According to GGA-PBEsol, cubic CoTi (Pm-3m, no. 221) has a lattice parameter along the a axis of 2.941 Å, a theoretical density of 6.975 g/cm^3, a mean nearest-neighbor separation of 2.547 Å and a min. NN distance for Co of 2.547 Å. Measurements on it find a = 2.994 Å (cubic).
According to MACE-MPA-0 (machine-learned potential), rhombohedral Ag2TaAsO6 (R-3, no. 148) has an enthalpy of formation of -1.46 eV/atom.
According to PET-OMat-S (machine-learned potential), orthorhombic ordered Zr0.25Ti0.75Si (Pmm2, no. 25) (remark: without LO-TO splitting) has an ω_max(Γ) of 386 1/cm.
According to SevenNet-l3i5 (machine-learned potential), monoclinic WFe2B3 (C2/m, no. 12) has a V/N of 8.9 Å3/atom.
According to PET-OMat-S (machine-learned potential), C14 CaMg2 has a V/N of 28.2 Å3/atom. Measurements on it find a volume of 28.62 Å³/atom (diffraction).
According to r²SCAN, trigonal GaAl2AsSb2 (P3m1, no. 156) ((0001) in-plane biaxial strain of -2.25%) has a V/N of 26.0 Å3/atom.
At the PET-OMat-S (machine-learned potential) level, tetragonal ordered Hf0.4Zr0.2Ti0.4N (I4/mmm, no. 139) shows a V/N of 11.1 Å3/atom.
According to optB88-vdW, pyrite-type iridium oxide has an enthalpy of formation of -1.12 eV/atom. In the lab, IrO2 (P42/mnm) shows a formation enthalpy of -58 kcal/mol, or -0.838 eV/atom (298 K).
At the rev-vdW-DF2 level, HfSi3O8 (P2/m) (on the lattice of GeSi3O8) shows a CBM effective mass of 0.85 m_e.
At the WC level, monoclinic ordered Cd0.25Zn0.75Te (Cm, no. 8) ((001) in-plane biaxial strain of -1.5%) shows a V/N of 29.7 Å3/atom.
At the Stillinger-Weber (force field) level, HgZnTe2 (P-4m2) (-2.25% uniaxial strain along [110]) (remark: without LO-TO splitting) shows an ω_max(Γ) of 262 1/cm.
At the LDA level, tetragonal HfZr2NbO8 (P-4m2, no. 115) (remark: doubtful: it includes the strain energy of another functional's geometry) shows an enthalpy of formation of -3.56 eV/atom.
According to PBE+D3(BJ), monoclinic ordered MoSeTe0.25S0.75 (Cm, no. 8) (+2% strain applied along the [100] axis) has a calculated Eg of 0.68 eV.
At the PET-OMAD-S (machine-learned potential) level, orthorhombic CuGaZn (Pmmm, no. 47) shows a V/N of 15.5 Å3/atom.
According to LDA, BiVO2Se2 (P-6m2) has a net spin moment of 0.04 μB per atom.
At the PBEsol+D3 level, RbPb2I5 (I4/mcm) (at 6 GPa) shows a V/N of 31.1 Å3/atom.